Computed values

With PET-OMat-S (machine-learned potential), we obtain for Ti2Mo2VN5 (I4mm) (remark: without LO-TO splitting) a top zone-centre optical mode of 650 1/cm. With GGA-PBE, we obtain for Al₃As₂P (I4̄m2) (remark: without LO-TO splitting) a top zone-centre optical mode of 416 1/cm. Calculations on ZrPtNi₂Si₄ (zirconium platinum nickel silicide) (Pm) with MACE-MPA-0 (machine-learned potential) (remark: doubtful: it relaxed to a cell whose proportions differ from the given one's by over 8%; without LO-TO splitting) yield a top zone-centre optical mode of 367 1/cm. Calculations on a 2D sheet of MoSSe (-2% equibiaxial in-plane strain) with PET-OMAD-S (machine-learned potential) (remark: without LO-TO splitting) yield a top zone-centre optical mode of 438 1/cm. Calculations on Ga₂InC₂ (gallium indium carbide) (I4/mmm) with MACE-MPA-0 (machine-learned potential) (remark: without LO-TO splitting) yield a top zone-centre optical mode of 397 1/cm. With MACE-MPA-0 (machine-learned potential), we obtain for TaWCrP₃ (tantalum tungsten chromium phosphide) (P3m1) (remark: without LO-TO splitting) a top zone-centre optical mode of 288 1/cm. Calculations on zinc-blende CuI with GGA-PBEsol (remark: without LO-TO splitting) yield a top zone-centre optical mode of 146 1/cm. In experiments on it, the highest zone-centre phonon is 126 cm⁻¹ (300 K, inelastic neutron scattering). With GGA-PBE, we obtain for antifluorite Li₂Se ((110) plane strained biaxially by +0.5%) (remark: without LO-TO splitting) a top zone-centre optical mode of 336 1/cm.